Within r²SCAN, Ag substituting for Ru (site 1 of 3) in Ru2Ge3 (P-4c2) (1 in 16) is found to have a lattice parameter a of 5.777 Å, a unit-cell parameter c of 9.264 Å, a ⟨dNN⟩ (dopant site, 6-fold coordination) of 2.590 Å and a per-atom volume change ΔV/V0 of 1.298 %. Within PBEsol, Sb incorporated on the Zn sublattice (Sb_Zn) in hexagonal ZnS (5.56% Sb doping) is found to have a lattice parameter a of 3.799 Å, a unit-cell parameter c of 6.325 Å, a ⟨dNN⟩ (dopant site, 4-fold coordination) of 2.689 Å and a per-atom volume change ΔV/V0 of 2.684 %. Within r²SCAN, Zn incorporated on the In sublattice (Zn_In) (site 2 of 2) in Sc4In3N7 (Immm) (1/6 substitution) is found to have a lattice parameter a of 3.236 Å, a length of lattice vector b of 4.546 Å, a unit-cell parameter c of 22.39 Å, a ⟨dNN⟩ (dopant site, 6-fold coordination) of 2.295 Å and a per-atom volume change ΔV/V0 of -1.293 %. Within r²SCAN, AgCl (R3m) (remark: doubtful) is found to have a lattice parameter a of 4.284 Å and a unit-cell parameter c of 30.38 Å. As incorporated on the Te sublattice (As_Te) (site 6 of 6) in Cd3HgZn2Te6 (P3m1) (16.7% As doping) was studied in r²SCAN, where its lattice parameter a equals 4.444 Å, its unit-cell parameter c equals 22.20 Å, its ⟨dNN⟩ (dopant site, 4-fold coordination) equals 2.628 Å and its per-atom volume change ΔV/V0 equals -4.155 %. SrLaAgSe3 (Cmcm) was studied in r²SCAN, where its lattice parameter a equals 4.295 Å, its length of lattice vector b equals 13.91 Å and its unit-cell parameter c equals 11.17 Å. Zn incorporated on the Mn sublattice (Zn_Mn) (site 2 of 3) in Mn3Fe2Pd2Ni3 (P4mm) (8.33% Zn doping) was studied in PBEsol, where its lattice parameter a equals 2.701 Å, its unit-cell parameter c equals 16.92 Å, its ⟨dNN⟩ (dopant site, 12-fold coordination) equals 2.561 Å and its per-atom volume change ΔV/V0 equals -0.092 %. Sc4CNSeS (P2/m) was studied in r²SCAN, where its lattice parameter a equals 5.970 Å, its length of lattice vector b equals 3.449 Å, its unit-cell parameter c equals 6.298 Å, its density equals 4.276 g/cm3, its avg. NN distance rNN equals 2.402 Å and its average distance between Se and its 6 nearest neighbours equals 2.686 Å. Within r²SCAN, Al incorporated on the Si sublattice (Al_Si) in TaCoSi (Pnma) (1/8 substitution) is found to have a lattice parameter a of 6.200 Å, a length of lattice vector b of 3.646 Å, a unit-cell parameter c of 6.981 Å, a ⟨dNN⟩ (dopant site, 9-fold coordination) of 2.519 Å and a per-atom volume change ΔV/V0 of 0.885 %. Experiment gives TiB (Pnma) a = 6.14, c = 4.57 Å (polycrystal, Debye-Scherrer X-ray powder diffraction, on the paper's own axes). Within r²SCAN, TiB (Pnma) is found to have a lattice parameter a of 6.102 Å, a length of lattice vector b of 3.048 Å and a unit-cell parameter c of 4.557 Å. Zr2TiGeO8 (I-4) was studied in HSE06, where its lattice parameter a equals 4.907 Å and its unit-cell parameter c equals 10.49 Å. HfPtNi4 (F-43m) was studied in r²SCAN, where its lattice parameter a equals 6.698 Å. Within r²SCAN, Hf incorporated on the Sr sublattice (Hf_Sr) (7-fold site) in SrCu (Pnma) (1/16 substitution) is found to have a lattice parameter a of 16.15 Å, a length of lattice vector b of 4.356 Å, a unit-cell parameter c of 6.227 Å and a per-atom volume change ΔV/V0 of -3.193 %. In the lab, ZnO (P63mc) shows a = 3.24, c = 5.196 Å (wurtzite). wurtzite ZnO was studied in r²SCAN, where its lattice parameter a equals 3.235 Å and its unit-cell parameter c equals 5.211 Å. Within r2SCAN+rVV10, Mn2SCl2 (C2/m) is found to have a lattice parameter a of 6.307 Å, a length of lattice vector b of 3.652 Å and a unit-cell parameter c of 8.794 Å. Within r²SCAN, La2Rh3Au (R-3m) is found to have a lattice parameter a of 5.538 Å and a unit-cell parameter c of 13.18 Å. Within r²SCAN, Rh substituting for Cu in chalcopyrite CuInS2 (I-42d) (1 in 8) is found to have a lattice parameter a of 5.555 Å, a unit-cell parameter c of 11.11 Å, a ⟨dNN⟩ (dopant site, 4-fold coordination) of 2.369 Å and a per-atom volume change ΔV/V0 of 0.980 %. Within r²SCAN, La2PtSn2 (C2/m) is found to have a lattice parameter a of 11.44 Å, a length of lattice vector b of 4.710 Å, a unit-cell parameter c of 11.57 Å, a density of 8.573 g/cm3, an avg. NN distance rNN of 2.931 Å and a ∠(a, c) of the conventional cell of 118.0 deg. Within PBEsol, Mn incorporated on the Ti sublattice (Mn_Ti) (4-fold site) in Ti8C4N (R-3m) (1/16 substitution) is found to have a lattice parameter a of 6.008 Å, a unit-cell parameter c of 14.45 Å, a ⟨dNN⟩ (dopant site, 4-fold coordination) of 1.999 Å and a per-atom volume change ΔV/V0 of -2.046 %. Ta incorporated on the Pt sublattice (Ta_Pt) in B20 PtAl (P2_13) (1/32 substitution) was studied in r²SCAN, where its lattice parameter a equals 4.894 Å, its ⟨dNN⟩ (dopant site, 7-fold coordination) equals 2.775 Å and its per-atom volume change ΔV/V0 equals 0.910 %. Zr3SnN (Cmcm) was studied in r²SCAN, where its lattice parameter a equals 3.470 Å, its length of lattice vector b equals 11.79 Å and its unit-cell parameter c equals 8.982 Å. Fe incorporated on the Cu sublattice (Fe_Cu) (next to 12 Cu) in CoCu4Al2 (R-3m) (25% Fe doping) was studied in r²SCAN, where its lattice parameter a equals 2.634 Å, its unit-cell parameter c equals 43.10 Å, its ⟨dNN⟩ (dopant site, 12-fold coordination) equals 2.607 Å and its per-atom volume change ΔV/V0 equals 0.916 %. ordered BeGeP1.5As0.5 (C2) was studied in r²SCAN, where its lattice parameter a equals 11.73 Å, its length of lattice vector b equals 5.239 Å and its unit-cell parameter c equals 5.246 Å. Within r²SCAN, N substituting for O (6-fold site) in orthorhombic La2CoO4 (Cmce) (1 in 16) is found to have a lattice parameter a of 5.379 Å, a length of lattice vector b of 12.83 Å, a unit-cell parameter c of 5.458 Å, a ⟨dNN⟩ (dopant site, 2-fold coordination) of 1.811 Å and a per-atom volume change ΔV/V0 of -1.463 %.